First-principles data

ScMnPb (space group P4/nmm) by SevenNet-l3i5 (machine-learned potential) -> mean atomic volume 20.2 A^3/atom
V6Cu3Ag (space group Amm2), -1% biaxial strain in the (100) plane by r2SCAN meta-GGA -> N(E) within ~0.2 eV of EF 0.738 states/eV per atom, strain energy 2.790 meV per atom, avg. in-plane stress (+ = tension) -3.399 GPa
C5FeTe5 (space group C2/c) by TPSSh -> calculated minimum direct energy gap 1.206 eV
Pb3ZnSSe3 (space group Cm) by MACE-MPA-0 (machine-learned potential) -> formation energy per atom -0.53 eV atom⁻¹
Hf2FeIr3 (space group Cmmm), -0.75% uniaxial deformation along [001] by GGA-PBEsol -> distance from Ir to its farthest first-shell neighbor 2.955 Å, mean transverse normal strain 0.327 %
Ba3HfMn2O9 (space group P3m1) by HSE06 hybrid DFT -> calculated minimum direct energy gap 2.847 eV, largest atomic spin magnetic moment 2.930 Bohr magnetons
TaW2C2 (space group R-3m) by MACE-MPA-0 (machine-learned potential) -> lowest zone-center optical phonon frequency (negative if imaginary) 70.27 cm^-1
C20H12I2N4O4 (space group Cc) by HSE06+D3(BJ) (remark: doubtful: the cell isn't fully relaxed) -> mean atomic volume 11.8 A^3/atom
C7H6N2 (space group P21) by HSE06+D3 -> mean atomic volume 9.6 A^3/atom; vs experiment: volume 9.55 Å³/atom (110 K, diffraction)
Sr3GeO (space group Pnma), +2.4% uniaxial strain along [010], other dimensions held by r2SCAN meta-GGA -> average nearest-neighbor distance 2.709 Å, minimum distance from Sr to its nearest neighbors 2.570 Å, distance from Sr to its farthest first-shell neighbor 2.629 Å
Ni3Al (space group Cmmm) by r2SCAN meta-GGA -> N(E) within ~0.2 eV of EF 0.812 states/eV per atom, Hill-averaged shear modulus GH 72.01 GPa, E_Hill 193.0 GPa, total energy with respect to the Pm-3m structure 87.62 meV per atom, Hill-averaged Poisson ratio 0.340, polycrystalline longitudinal elastic wave velocity vl 6.229 km/s; vs experiment: Ni3Al (L1_2, Pm-3m): shear modulus 77.8 GPa, Young's modulus 200 GPa (298 K); Ni3Al (cubic L12, Pm-3m): Poisson's ratio 0.305 (ceramic, 300 K)
Rh by GGA-PBEsol -> N(E) within ~0.2 eV of EF 1.272 states/eV per atom, Fermi velocity averaged over the Fermi surface 6.213 10⁵ m/s, Hill-averaged shear modulus GH 175.4 GPa, E_Hill 439.7 GPa, elastic stiffness coefficient c11 471.6 GPa, elastic stiffness coefficient c12 209.6 GPa; vs experiment: shear modulus 150 GPa (298 K), Young's modulus 373 GPa (fcc), C11 412.6 GPa (single crystal, 300 K), C12 194 GPa (single crystal)
Pb2CdBr6 (space group P-31m) by TASK -> mh* (harmonic average over directions) 0.907 m_e
PdAuAl2 (space group P-3m1) by LAK -> mean atomic volume 18.0 A^3/atom
Sc2GeCl2 (space group R-3m) by vdW-DF3-opt2 -> N(E) within ~0.2 eV of EF 0.252 states/eV per atom
InMnGaCl6 (space group P312) by PBEsol+DMFT -> largest screened d-shell local moment in the paramagnetic phase 4.844 Bohr magnetons, largest instantaneous d-shell magnetic moment 4.860 Bohr magnetons